Calculated properties

R-phase BiFeO3 by DFT (PBE) -> lattice parameter a 5.619 Å, unit-cell parameter c 14.01 Å; vs observed: a = 5.58, c = 13.857 Å (powder X-ray diffraction)
PtSSe (P3m1), neutral vacancy on the Pt sublattice (next to 6 S), 36-atom simulation cell, with respect to the elemental phases by r²SCAN+D3(BJ) -> defect formation energy 4.57 eV
PtSe4Ti (P-3m1), neutral vacancy on the Se sublattice (site 1 of 4), 36-atom simulation cell, with respect to the elemental phases by PBE+D3(BJ) -> defect formation energy 2.34 eV
GaSe (P-6m2), sheet, 2 layers by HSE06@PBE -> electron affinity 3.63 eV; vs observed: GaSe (phase not stated): electron affinity 3.35 eV
γ-AlTi by DFT (PBE) -> electronic DOS in a window of about ±0.2 eV centered on the Fermi energy 0.916 states/eV per atom, average Fermi velocity 3.643 10⁵ m/s
Al9Nb3Ti4 (P4/mmm), neutral vacancy on the Al sublattice (next to 8 Al and 4 Ti), 32-atom simulation cell by DFT (PBEsol) (remark: doubtful: the average over energy may be far from the value at the Fermi level itself, and can even change the other way) -> electronic DOS in a window of about ±0.4 eV centered on the Fermi energy 0.656 states/eV per atom
Co4IrNi2PtSi8 (Cm) by DFT (PBEsol) -> enthalpy of formation -0.66 eV atom⁻¹
Co3Fe4Pt (P4/mmm) by DFT (PBE) -> lattice parameter a 5.827 Å, unit-cell parameter c 2.881 Å, theoretical density 10.11 g/cc, average nearest-neighbor distance ⟨d_NN⟩ 2.471 Å, average bond length from Co to its 8 closest atoms 2.486 Å
B2Ga2InP5 (I-4m2), (100) surface, slab thickness = 7.2 Å by DFT (PBEsol) -> calculated band-gap energy 0.00 eV
orthorhombic PdS2 (Pbca), neutral S vacancy, 24-atom cell by rev-vdW-DF2 -> average outward displacement of the defect's nearest neighbors -0.122 Å, max. displacement of host atoms 0.381 Å
Hf2S2Se6TiZr (Cm) by HSEsol -> calculated band-gap energy 0.50 eV
AlInO3 (R3m), (11-20) surface, slab thickness = 9.7 Å by DFT (PBEsol) -> ionization potential (IP) 5.73 eV
S7Se2 (P1) by rSCAN -> calculated maximum gap around the Fermi energy 1.659 eV, calculated HOMO-LUMO energy gap ΔE_HL 1.659 eV
Rb3Bi, (0001) film, about 12 Å thick, with K for the outermost Rb by HSE03 -> electron affinity 2.23 eV
Mo2S7TeW2 (P3m1), neutral Mo-on-W antisite (next to 6 S), 36-atom simulation cell, with respect to the elemental phases by rVV10 -> defect formation energy -0.24 eV
Ruddlesden-Popper Ba2O4Sn, (001) surface, slab thickness = 19.9 Å by DFT (PBE) -> specific surface energy 0.59 J/m2
Pb6SSe5 (P2/m) by DFT (PBE) -> bulk modulus 48 GPa
Mo2S3Se (Pmn21), Fe incorporated on the Mo sublattice (next to 6 S), Fe doping level: 25% by DFT (PBEsol) (remark: doubtful: the moment doesn't fit the electron count, so bands are partly filled on this k-mesh) -> total spin moment per cell 0.758 μB, maximum atom-resolved spin moment 0.717 μB
YN (Fm-3m), (001) surface, 12.1 Å film by DFT (PBE) (remark: doubtful: the gap is so narrow that the bands may be crossed or inverted) -> calculated band-gap energy 0.13 eV; vs observed: bulk YN (Fm-3m): band gap 1.5 eV
Ca3Ag3As2P (P-62m) by RPBE -> highest zone-center phonon frequency of the computed cell 226.4 1/cm
GeO8SiSn2 (Cmm2) by DFT (PBEsol) -> volume per atom 10.3 Å³ per atom
LuRu2Si2 (I4/mmm), (100) surface, slab thickness = 6.2 Å by r2SCAN meta-GGA -> electronic DOS in a window of about ±0.2 eV centered on the Fermi energy 0.622 states/eV per atom
GeHfO8TiZr (Pm) by optB88-vdW (remark: doubtful: it includes the strain energy of another functional's geometry) -> alloy formation enthalpy from the P2/m parent compounds Hf2ZrTiO8 and Ge2ZrTiO8 8.759 meV atom⁻¹
B19 MoPt, (100) surface, slab thickness = 9.0 Å by DFT (PBE) -> specific surface energy 2.27 J/m2
AsGaInP (R3m), (11-20) surface, slab thickness = 12.4 Å by DFT (PBE) -> ionization potential (IP) 5.07 eV
InNi2Sb (Pmn21), (100) surface, slab thickness = 3.8 Å by DFT (PBE) -> E_vac − E_F 4.32 eV
N2OSiTi (Cc), (010) surface, slab thickness = 11.6 Å by HSE06 hybrid DFT -> calculated min. direct gap 3.062 eV
C (Fd-3m), (111) surface, H-terminated 4.1 Å slab by HSE06@PBE -> electron affinity 0.85 eV
Li2TaNbO6 (R3) by HSE03 -> calculated band-gap energy 4.72 eV
wurtzite OZn, (10-10) surface, slab thickness = 8.5 Å by DFT (PBE) -> specific surface energy 0.84 J/m2
AlGaO3 (R32), Ce incorporated on the Al sublattice, sublattice concentration 1/8 by r2SCAN meta-GGA -> total spin moment per cell 1 μB, maximum atom-resolved spin moment 0.886 μB
WMoN2 (P3m1), B substituting for N (site 4 of 4), 1 in 16 by DFT-LDA -> lattice parameter a 2.825 Å, unit-cell parameter c 11.34 Å, mean distance between the dopant and its 6 nearest neighbours 2.164 Å, relative variation of the volume per atom 0.646 %